## ZrN in P63/mmc
PET-OMat-S (machine-learned potential) results
atomic volume: 12.1 Å³/atom
observed: ZrN (Fm-3m): volume = 11.99 Å³/atom (diffraction)

## cubic BaZrO3 in Pm-3m, +0.75% uniaxial strain along [001]
PBE results
atomic volume: 15.1 Å³/atom
observed: unstrained BaZrO3 (Pm-3m): volume = 14.73 Å³/atom (diffraction)